Simulation summary

AuAg [R$\bar{3}$m], (10$\bar{1}$0)-oriented surface, 5.9 Å thick film
functional: PBE
specific surface energy: 0.85 J m⁻²

Hf3TiO8 [Immm], (010) surface, 10.1 Å film
functional: PBEsol
specific surface energy: 1.17 J m⁻²

NaLaZn2Cd2P4 [Pm]
functional: PET-MAD-S 1.6 (machine-learned potential)
bulk modulus B: 59 GPa

Ni4GeSi3 [R3], Fe substituting for Ni (next to 1 Ge, 6 Ni and 6 Si), 25% Fe
functional: r2SCAN
density of states N(E) averaged over approximately E$_F$ ± 0.4 eV: 0.354 states/eV per atom

Zr2TaC [P63/mmc], neutral Zr vacancy, 32-atom cell, from the pure elements
functional: PBEsol
E$_{form}$: 4.76 eV

Si3GeN4O2 [P1]
functional: PBE
mean atomic volume: 12.6 A^3/atom

CrTaS4 [P-6m2], Sn substituting for Cr, 1 in 4
functional: rev-vdW-DF2
density of states N(E) averaged over approximately E$_F$ ± 0.4 eV: 0.586 states/eV per atom
electron spin polarization in an energy window around E$_F$: 1.73 %
net spin magnetic moment per cell: 3.946 μB
largest single-site spin moment (m$_{max}$): 1.458 μB

Cu3SbSe4 [I-42m], Si substituting for Sb, 1 in 4
functional: PBEsol
density of states N(E) averaged over approximately E$_F$ ± 0.4 eV: 0.376 states/eV per atom

zinc-blende GaAs [F-43m], neutral Ga vacancy, 32-atom cell
functional: LDA
remark: doubtful: the moment doesn't fit the electron count, so bands are partly filled on this k-mesh
net spin magnetic moment per cell: 1.244 μB
largest single-site spin moment (m$_{max}$): 0.076 μB

beta-Zn2P2O7 [C2/m]
functional: MACE-MPA-0+D3(BJ) (machine-learned potential)
formation energy per atom: -2.17 eV per atom
experiment: Zn2P2O7 (C2/c): formation enthalpy = -600 kcal/mol (single crystal, 298.15 K)

trigonal Nb4WCN4 [P3m1], S dopant on a N site (site 2 of 4), 1 in 16
functional: PBEsol
cell length a: 2.955 Å
lattice constant c: 14.36 Å
average nearest-neighbor distance at the 6-coordinate dopant site: 2.326 Å
relative change in mean atomic volume: 2.161 %

α-quartz SiO$_2$ [P3$_2$21]
functional: PBEsol+D3(BJ)
calculated smallest direct gap: 6.159 eV
experiment: SiO2 (P42/mnm): optical gap = 8.75 eV (single crystal, 290 K, optical absorption threshold)

TiO$_2$ [Pnma], (010)-oriented surface, 5.7 Å thick film
functional: PBE+U
electron affinity: 4.02 eV
experiment: TiO2 (rutile, P42/mnm): electron affinity = 4 eV (single crystal, vacuum-reduced n-type, derived using Au work function 4.9 eV, Au Schottky barrier height)

NaCl-type AlAs, (001)-oriented surface, 7.9 Å thick film
functional: LDA (VWN)
remark: doubtful: it includes the strain energy of another functional's geometry
specific surface energy: 0.69 J m⁻²

ordered AlP$_{0.6}$As$_{0.4}$ [R3m]
functional: r2SCAN
electron effective mass: 0.32 m₀

PrHg$_2$ [P6/mmm], (11$\bar{2}$0)-oriented surface, 5.1 Å thick film
functional: r2SCAN
remark: not the ground state
electron work function: 3.59 eV

CdO [P42/mnm]
functional: r2SCAN+rVV10
mean atomic volume: 16.7 A^3/atom
experiment: CdO (Fm-3m): volume = 12.95 Å³/atom (diffraction)

FeB-type TiSi [Pnma], (001) surface, 19.9 Å film
functional: PBEsol
mean nearest-neighbour distance: 2.457 Å
extent of the slab's atomic coordinates along the surface normal: 19.03 Å
minimum nearest-neighbour distance: 2.368 Å

In$_8$PN$_3$As$_4$ [R3m]
functional: PBEsol
formation energy per atom: 0.07 eV per atom

Pt$_2$Ni$_3$ [C2/m], (100)-oriented surface, 3.7 Å thick film
functional: PBE
specific surface energy: 2.03 J m⁻²

GaAlSe$_3$ [Cm]
functional: PBEsol
average distance between Se and its 3 nearest neighbours: 2.505 Å

Y$_2$SSe$_2$ [P$\bar{6}$m2], (11$\bar{2}$0)-oriented surface, 4.4 Å thick film
functional: PBE
specific surface energy: 0.54 J m⁻²

NiSc [P4/mmm], with +3% equibiaxial strain applied parallel to (001)
functional: PBEsol
remark: doubtful: the k-mesh, or the interpolation on it, may be too coarse
lattice constant c: 3.029 Å

L12-ordered Fe$_3$Pd, (111)-oriented surface, 6.4 Å thick film
functional: MEAM (force field)
specific surface energy: 1.98 J m⁻²